Calculated properties

Within DFT (r2SCAN), HfPd₆Zn (space group P4/mmm) (under biaxial strain of +1.5% in the (001) plane) is found to have a mean atomic volume of 15.3 Å3/atom.
Within DFT-PBEsol, RbICl2 (space group P63/mmc) is found to have a mean atomic volume of 45.8 Å3/atom.
Al₂Cu₂NiRhZr₂ (space group P4̄m2) was studied in DFT (LDA), where its mean atomic volume equals 14.4 Å3/atom.
C₂Si₃ (space group Cm) was studied in AM05, where its mean atomic volume equals 11.7 Å3/atom.
Within DFT-PBEsol, Al₉Nb₂Ti (space group Fmmm) (7.5 GPa) is found to have a mean atomic volume of 14.8 Å3/atom.
KH₃N₃C₃O₃Cl (space group R3m) was studied in MACE-MPA-0 (machine-learned potential), where its mean atomic volume equals 15.0 Å3/atom.
O₃Sr₂Zn (space group Immm) was studied in SevenNet-l3i5 (machine-learned potential), where its mean atomic volume equals 15.3 Å3/atom.
ordered Hg₀.₅Zn₀.₅S (space group Pna2₁) was studied in DFT (r2SCAN), where its mean atomic volume equals 22.5 Å3/atom.
Within DFT-PBEsol, Zn6SSe4Te (space group P3m1) is found to have a mean atomic volume of 22.7 Å3/atom.
Within DFT-PBEsol, rock-salt CdSe (under biaxial strain of +2.4% in the (110) plane) is found to have a mean atomic volume of 22.8 Å3/atom. When unstrained CdSe (P63mc) is measured, the volume is 28.05 Å³/atom (diffraction).
Within EAM (force field), AuCu₂PdPt (space group Cm) is found to have a mean atomic volume of 13.8 Å3/atom.
Co2NiSi3P6 (space group C2) (at 4 GPa) was studied in DFT-PBEsol, where its mean atomic volume equals 15.7 Å3/atom.
SrAl2Te4 (space group P4/nbm) (-2% biaxial strain in the (110) plane) was studied in DFT-PBEsol, where its mean atomic volume equals 31.0 Å3/atom.
Within HSEsol, Co₃VZn₂ (space group P4/mmm) is found to have a mean atomic volume of 11.1 Å3/atom.
ZrTiNi6 (space group Cmmm) was studied in vdW-DF3-opt2, where its mean atomic volume equals 12.2 Å3/atom.
Within optB88-vdW, AgCdScY (space group F4̄3m) is found to have a mean atomic volume of 23.1 Å3/atom.
Y3Ru2Au (space group P4/mmm) was studied in DFT (r2SCAN), where its mean atomic volume equals 20.7 Å3/atom.
LaPt2Al2 (space group I4/mmm) was studied in DFT (r2SCAN), where its mean atomic volume equals 19.7 Å3/atom.
ordered Sc₀.₅In₀.₅N (space group R3m) (uniaxial [0001] strain of +0.75%) was studied in PET-MAD-S 1.6+D3(BJ) (machine-learned potential), where its mean atomic volume equals 15.0 Å3/atom.
Within SCAN+rVV10, AuCs₂I (space group Fm3̄m) is found to have a mean atomic volume of 42.8 Å3/atom.
Within vdW-DF3-opt2, FInMoO₄ (space group C2/m) (1.5 GPa) is found to have a mean atomic volume of 15.4 Å3/atom.
Al₃Mg (space group Pm3̄m) was studied in DFT (r2SCAN), where its mean atomic volume equals 17.2 Å3/atom.
ZrPtCuSn (space group F-43m) was studied in MACE-MPA-0 (machine-learned potential), where its mean atomic volume equals 17.8 Å3/atom.
Within hybrid DFT (HSE06), AuPt (space group P6₃/mmc) is found to have a mean atomic volume of 16.3 Å3/atom.
Within rSCAN, Cu3Au-type Ir₃Ta (2 GPa) is found to have a mean atomic volume of 14.8 Å3/atom. Measurements on Ir3Ta (Pm-3m) at ambient pressure find a volume of 14.67 Å³/atom (diffraction).
Within LAK, Pb₂Rh (space group Fm3̄m) is found to have a mean atomic volume of 26.2 Å3/atom. Experiment gives Pb2Rh (I4/mcm) a volume of 21.64 Å³/atom (diffraction).
AuZn (space group Pmma) was studied in DFT (r2SCAN) (remark: doubtful), where its mean atomic volume equals 15.6 Å3/atom. As measured, AuZn (Pm-3m) has a volume of 16.23 Å³/atom (diffraction).
Within PET-OMat-S (machine-learned potential), Co2AlSi2 (space group P-3m1) (+1% biaxial strain in the (0001) plane) is found to have a mean atomic volume of 12.6 Å3/atom.
Within r2SCAN+D3(BJ), AsCa₂Cu₂Sb (space group P6̄m2) is found to have a mean atomic volume of 21.1 Å3/atom.
Within optB88-vdW, Hg₂Pb₄SSe₄Te (space group Cm) is found to have a mean atomic volume of 35.6 Å3/atom.
Within DFT-PBEsol, Br₆CsLi₂Sc (space group R3̄) is found to have a mean atomic volume of 33.0 Å3/atom.
Fr2AgGaF6 (space group Fm-3m) (+1.5% biaxial strain in the (111) plane) was studied in DFT (r2SCAN), where its mean atomic volume equals 17.9 Å3/atom.